compound	symmetry	method	result	measured
WC-type NbN	P-6m2	DFT (r2SCAN)	elastic constant C$_{33}$ 808.4 GPa; elastic constant C$_{44}$ 226.9 GPa; Poisson's ratio (Voigt–Reuss–Hill average) 0.222; longitudinal sound speed in the polycrystalline material 8.816 km s⁻¹; shear sound speed (polycrystalline) 5.272 km s⁻¹; Debye characteristic temperature from elastic data 784.4 K	NbN (hexagonal epsilon-NbN, P63/mmc): Poisson's ratio 0.272 (ceramic, 300 K, ultrasonic interferometry), longitudinal speed of sound 8.77 km/s (ceramic, 300 K, ultrasonic interferometry), transverse speed of sound 4.91 km/s (ceramic, 300 K, ultrasonic interferometry), Debye temperature 738 K (ceramic, 300 K, from elastic constants, ultrasonic interferometry)
Lu$_3$Sb$_2$S	P-3m1, No. 164	DFT (PBEsol)	elastic constant C$_{33}$ 122.4 GPa; elastic constant C$_{44}$ 70.15 GPa; direction-averaged Drude plasma frequency 3.568 eV; ω$_p$ (basal plane) 3.967 eV; ħω_p,c 2.593 eV; direction-averaged ρλ 25.94 10⁻¹⁶ Ω m²	-
Na2Li2CaP2	R-3m	DFT (PBEsol)	elastic constant C$_{33}$ 50.83 GPa; elastic constant C$_{44}$ 28.79 GPa; Poisson's ratio (Voigt–Reuss–Hill average) 0.196; longitudinal sound speed in the polycrystalline material 6.190 km s⁻¹; shear sound speed (polycrystalline) 3.805 km s⁻¹; Debye characteristic temperature from elastic data 467.3 K	-
NiRhCa$_2$Ge$_2$	P-4m2, No. 115	DFT (PBEsol)	elastic constant C$_{33}$ 73.98 GPa; elastic constant C$_{44}$ 38.47 GPa; direction-averaged Drude plasma frequency 3.619 eV; ω$_p$ (basal plane) 3.764 eV; ħω_p,c 3.307 eV; direction-averaged ρλ 13.07 10⁻¹⁶ Ω m²	-
Al$_4$CuIr$_2$	R-3m, No. 166	DFT (PBEsol)	elastic constant C$_{33}$ 269.7 GPa; elastic constant C$_{44}$ 59.96 GPa; Poisson's ratio (Voigt–Reuss–Hill average) 0.313; longitudinal sound speed in the polycrystalline material 5.438 km s⁻¹; shear sound speed (polycrystalline) 2.838 km s⁻¹; Debye characteristic temperature from elastic data 387.2 K	-
Rh$_2$Ru$_4$TiTa	P4/mmm, No. 123	DFT (PBEsol)	elastic constant C$_{33}$ 387.3 GPa; elastic constant C$_{44}$ 194.8 GPa; Poisson's ratio (Voigt–Reuss–Hill average) 0.294; longitudinal sound speed in the polycrystalline material 6.149 km s⁻¹; shear sound speed (polycrystalline) 3.324 km s⁻¹; Debye characteristic temperature from elastic data 458.0 K	-
Ir$_3$Te$_8$	R-3, No. 148	DFT (r2SCAN)	elastic constant C$_{33}$ 141.4 GPa; elastic constant C$_{44}$ 67.29 GPa; Poisson's ratio (Voigt–Reuss–Hill average) 0.203; longitudinal sound speed in the polycrystalline material 3.924 km s⁻¹; shear sound speed (polycrystalline) 2.396 km s⁻¹; Debye characteristic temperature from elastic data 269.6 K	-
Ni$_6$NbGe	P-6m2, No. 187	DFT (PBEsol)	elastic constant C$_{33}$ 381.1 GPa; elastic constant C$_{44}$ 53.86 GPa; Poisson's ratio (Voigt–Reuss–Hill average) 0.344; longitudinal sound speed in the polycrystalline material 5.918 km s⁻¹; shear sound speed (polycrystalline) 2.887 km s⁻¹; Debye characteristic temperature from elastic data 428.5 K	-
InLa2Zn3Al4	P-4m2	hybrid DFT (HSE06)	elastic constant C$_{33}$ 130.0 GPa; elastic constant C$_{44}$ 63.59 GPa; Poisson's ratio (Voigt–Reuss–Hill average) 0.201; longitudinal sound speed in the polycrystalline material 5.106 km s⁻¹; shear sound speed (polycrystalline) 3.122 km s⁻¹; Debye characteristic temperature from elastic data 372.3 K	-
SnInRu$_2$	P4/mmm, No. 123	hybrid DFT (HSE06)	elastic constant C$_{33}$ 340.7 GPa; elastic constant C$_{44}$ 102.4 GPa; Poisson's ratio (Voigt–Reuss–Hill average) 0.281; longitudinal sound speed in the polycrystalline material 5.469 km s⁻¹; shear sound speed (polycrystalline) 3.019 km s⁻¹; Debye characteristic temperature from elastic data 396.4 K	-
Ti4RuAlC2	P-6m2	DFT (PBEsol)	elastic constant C$_{33}$ 311.7 GPa; elastic constant C$_{44}$ 53.18 GPa; Poisson's ratio (Voigt–Reuss–Hill average) 0.292; longitudinal sound speed in the polycrystalline material 7.252 km s⁻¹; shear sound speed (polycrystalline) 3.928 km s⁻¹; Debye characteristic temperature from elastic data 556.2 K	-
Pt$_5$CdSb	P4/mmm, No. 123	HSE12	elastic constant C$_{33}$ 252.7 GPa; elastic constant C$_{44}$ 83.10 GPa; Poisson's ratio (Voigt–Reuss–Hill average) 0.353; longitudinal sound speed in the polycrystalline material 4.114 km s⁻¹; shear sound speed (polycrystalline) 1.959 km s⁻¹; Debye characteristic temperature from elastic data 254.0 K	-